Simulation summary

Task: estimate the HSE06 result for a (100)-oriented surface of barium aluminum sulfide [I422] (15.3-Å-thick slab).
Answer: calculated band gap 4.50 eV
As measured, bulk BaAl2S4 (cubic, Pa-3) has a band gap of 4.1 eV.

Q: What does HLE17 give for InGa2AlP4 [P3m1]?
A: The calculated band gap is 1.60 eV.

Q: What does HSE12 give for the (11-20) surface of VNbCSn [P-6m2] (4.7 Å film)?
A: The calculated band gap is 0.00 eV.

Task: estimate the HISS result for a (001)-oriented surface of TiMnO4 [P2/c] (9.7-Å-thick slab) (remark: not the ground state).
Answer: calculated band gap 3.08 eV

Task: estimate the vdW-DF-cx result for a (110)-oriented surface of Heusler MnFe2Al [Fm-3m] (6.0-Å-thick slab) (remark: not the ground state).
Answer: calculated band gap 0.00 eV

Task: estimate the PBEsol result for NiAuSn6 [C2/m].
Answer: calculated band gap 0.00 eV

Task: estimate the HSEsol result for a (110)-oriented surface of Ti4RuAg [P4/mmm] (8.5-Å-thick slab).
Answer: calculated band gap 0.00 eV

Q: What does PBEsol give for pyrite-type palladium diarsenide?
A: The calculated band gap is 0.00 eV.

Q: What does r2SCAN+rVV10 give for a (11-20)-oriented surface of MgZr2N [R3m] (4.9-Å-thick slab)?
A: The calculated band gap is 0.00 eV.

Task: estimate the LDA result for a (110)-oriented surface of Ir2AuZn3 [P4/mmm] (8.7-Å-thick slab).
Answer: calculated band gap 0.00 eV

Task: estimate the HSE12s result for a (100) film of Fe2CoPdNi2 (about 11 Å thick (on the ordered crystal's own axes), with Ir for the outermost Ni).
Answer: calculated band gap 0.00 eV

Task: estimate the LDA result for a slab cut parallel to the (001) plane of Ti2Nb (ca. 13 Å thick, outermost titanium exchanged for zirconium).
Answer: calculated band gap 0.00 eV

Task: estimate the PBEsol result for a (001)-oriented surface of diyttrium triselenide [Fddd] (6.0-Å-thick slab).
Answer: calculated band gap 1.60 eV

Task: estimate the HSE06 result for a (010)-oriented surface of Pt2AuZn6 [C2/m] (3.8-Å-thick slab).
Answer: calculated band gap 0.00 eV

Q: What does DD-r2SCANH give for LiBaBiI3Cl3 [P1]?
A: The calculated band gap is 4.06 eV.

Q: What does HISS give for a (010)-oriented surface of WIrRh [P21/m] (10.8-Å-thick slab)?
A: The calculated band gap is 0.00 eV.

Task: estimate the PBEsol result for the (101) surface of HfV2Ga4 [I4/mmm] (8.0 Å film).
Answer: calculated band gap 0.00 eV
In experiments on bulk HfV2Ga4 (I4/mmm), the band gap is 0 eV (a metal, no gap).

Task: estimate the HSE12s result for a (110)-oriented surface of V5Cr3 [P4/mmm] (8.2-Å-thick slab).
Answer: calculated band gap 0.00 eV

Task: estimate the PBEsol result for BaSr3O8 [Pmm2].
Answer: calculated band gap 2.42 eV

Q: What does LDA (VWN) give for ZrTiAu2In4 [Cmmm]?
A: The calculated band gap is 0.00 eV.

Q: What does HSE06 give for the (100) surface of CoSn4 [P4/nbm] (12.4 Å film)?
A: The calculated band gap is 0.00 eV.

Task: estimate the WC result for a (11-20)-oriented surface of InGaP2 [R-3m] (8.0-Å-thick slab).
Answer: calculated band gap 0.95 eV
In the lab, bulk Ga0.5In0.5P (alloy, F-43m) shows a band gap of 1.85 eV (direct).

Task: estimate the mBEEF result for Ga3NP2 [Imm2].
Answer: calculated band gap 0.69 eV

Q: What does WC give for the (100) surface of Mg2Sn5 [P4/mbm] (5.2 Å film)?
A: The calculated band gap is 0.00 eV.

Q: What does PBEsol give for PdAu8 [I4/mmm]?
A: The calculated band gap is 0.00 eV.

Q: What does HSE06+D3(BJ) give for HfZrTaSe6 [R3]?
A: The calculated band gap is 0.00 eV.

Task: estimate the HSE06 result for Ga5P4Sb [Cm].
Answer: calculated band gap 1.48 eV

Task: estimate the HSE06 result for Sc3RhCo2Ge3 [Amm2].
Answer: calculated band gap 0.00 eV

Task: estimate the HSE06 result for the (11-20) surface of SrLaAg2Ge2 [P-3m1] (9.1 Å film).
Answer: calculated band gap 0.00 eV

Q: What does r2SCAN give for a slab cut parallel to the (010) plane of Sc2Ni2Zn (thickness ≈ 8 Å, indices referred to the ordered cell)?
A: The calculated band gap is 0.00 eV.

Task: estimate the HISS result for a (100)-oriented surface of CaRhSi [P4/nmm] (10.2-Å-thick slab).
Answer: calculated band gap 0.00 eV

Task: estimate the HSE06 result for a (110)-oriented surface of V3PtN [C2/m] (10.6-Å-thick slab).
Answer: calculated band gap 0.00 eV